Computed values

LaAg8Zn4 [I4/mmm] | DFT-r2SCAN | average volume per atom 18 Å3/atom
AcNbO4 [P21/c] | DFT-r2SCAN | average volume per atom 16 Å3/atom
Ni12O13 [R-3] | DFT-HSE06 | average volume per atom 9 Å3/atom
Mg(C₂H₃O₂)₂·2H₂O [C2/c, #15] | r2SCAN+rVV10 | average volume per atom 9 Å3/atom
As₂Bi₂Cs₅In₂Rb [Cm, #8] | r2SCAN+rVV10 | average volume per atom 43 Å3/atom
BaN₂Si [Cmce, #64] | DFT-r2SCAN | average volume per atom 15 Å3/atom; vs observed: volume 15.09 Å³/atom (150 K, diffraction)
As₂GaKZn [Pnma, #62] | HSE06+D3 | average volume per atom 22 Å3/atom
CdInMg₅NaO₈ [Immm, #71] | DFT-r2SCAN | average volume per atom 11 Å3/atom
GeTc₁₁ [Pmm2, #25], ISPIN = 1 | DFT-r2SCAN | average volume per atom 14 Å3/atom
BPt₈Si₃ [Cm, #8] | DFT-r2SCAN | average volume per atom 15 Å3/atom
CaCoLaN₂ [Pnma, #62] | DFT-r2SCAN | average volume per atom 17 Å3/atom
Bi₃Sr [C2/m, #12] | DFT-r2SCAN | average volume per atom 37 Å3/atom
Y3CO [C2/m] | DFT-r2SCAN | average volume per atom 19 Å3/atom
GaNbZn₂ [Cmcm, #63] | DFT-r2SCAN | average volume per atom 15 Å3/atom
AgInZr [F4̄3m, #216] | DFT-r2SCAN | average volume per atom 23 Å3/atom
LaRu2Sn2 [P4/nmm] | DFT-r2SCAN | average volume per atom 22 Å3/atom